First-principles data

Compound & Space group & Case & observed & Method & Remark & Result \\
\hline
strontium copper phosphide (SrCuP) & P$\bar{6}$m2 & neutral P-site vacancy (VP), 24-atom cell & - & r2SCAN & - & DOS within ~0.4 eV of E$_F$ 0.312 states/eV per atom \\
molybdenum nickel silicide (MoNi$_2$Si$_2$) & P4/mbm & neutral Si-site vacancy (VSi), 30-atom cell, from the pure elements & - & PBEsol & - & defect formation enthalpy ΔH$_f$ 2.5 eV \\
hafnium zirconium tin sulfide (Hf$_2$ZrSnS$_8$) & C2/m & nanosheet, 2 layers & - & HSE12 & - & calculated minimum direct band gap 2.404 eV; harmonic average of the effective mass of holes over crystal directions 0.383 mₑ \\
La$_3$In$_3$Ga intermetallic & P$\bar{1}$ & - & - & r2SCAN & - & a 4.620 Å; lattice constant b 6.443 Å; lattice parameter c 15.23 Å \\
K$_3$NbO$_2$SSe & Cm & - & - & LDA & doubtful: it includes the strain energy of another functional's geometry & formation energy per atom -1.8 eV per atom \\
TaIr & Pmma & W substituting for Ir (site 1 of 2), 1 in 12 & - & r2SCAN+D3(BJ)+SOC & - & DOS within ~0.4 eV of E$_F$ 0.735 states/eV per atom \\
chalcopyrite copper aluminium disulphide & - & vanadium substitutional on Cu, 1 in 10 & undoped CuAlS2 (chalcopyrite, I-42d): band gap = 3.5 eV (298 K) & LDA & doubtful & calculated max. energy gap near E$_F$ 0.876 eV \\
cerium silver silicide (CeAgSi$_2$) & Cmcm & (001) slab, 8.3 Å film & - & HSE06 & - & calculated E$_g$ 0.0 eV \\
W5Ag2 & C2/m & (100) surface, 9.2 Å film & - & r2SCAN+SOC & - & workfunction 4.4 eV \\
SrLa$_7$ intermetallic & Immm & (100) slab, 9.2 Å film & - & r2SCAN+SOC & - & workfunction 2.8 eV \\
BiAlO3 & P4mm & Cd substituting for Al, 1 in 8 & - & HSE06 & doubtful & M$_{tot}$ per cell 0.000 μB; maximum site-projected spin moment 0.000 μB \\
LiNbO3-type magnesium titanium trioxide & - & (11$\bar{2}$0) slab, 7.6 Å film & - & HSE06 & - & mean NN distance 1.864 Å; geometric slab thickness excluding atomic radii 6.870 Å; min. internuclear distance 1.704 Å \\
InSnSb & P3m1 & (11-20) surface, 4.3 Å film & - & HISS+SOC & - & valence band maximum below the vacuum level 4.5 eV \\
Mg$_3$Ru$_2$Ga$_3$ intermetallic & P$\bar{6}$2m & Co substitutional on Ru (CoRu), 1 in 6 & - & PBEsol & - & DOS within ~0.4 eV of E$_F$ 0.503 states/eV per atom \\
Ta3NbP4 & Imm2 & - & - & PET-OMat-S (machine-learned potential) & - & compression modulus 197 GPa \\
zirconium cobalt boride (ZrCo$_3$B$_2$) & P6/mmm & - & a = 4.863, c = 3.043 Å (diffraction) & r2SCAN & - & a 4.824 Å; lattice parameter c 3.021 Å \\